Calculations on OSr (space group P63/mmc, hexagonal) (temperature: 300) with self-consistent phonons (a learned potential corrected by PBEsol, on DFT's structure as the potential relaxed it when warm) yield a lowest static phonon frequency in the superlattice at 300 K (SCPH, PBEsol-corrected potential) of 37 1/cm, a static-limit frequency of the softest cell-doubling zone-boundary mode at 300 K from SCPH with a PBEsol-corrected interatomic potential of 37 1/cm, a static frequency of the lowest zone-centre optic mode at 300 K from SCPH using a potential corrected to PBEsol of 64 1/cm, an anharmonicity measure σ at 300 K (SCPH, PBEsol-corrected potential) of 0.23, a volume per atom at 300 K (SCPH, PBEsol-corrected ML potential) of 16.93 Å³/atom and a phonon free energy F_ph (300 K, SCPH, PBEsol-corrected machine-learning force field) of 0.9 meV/atom. In the lab, OSr (Fm-3m) shows a volume of 17.18 Å³/atom (diffraction).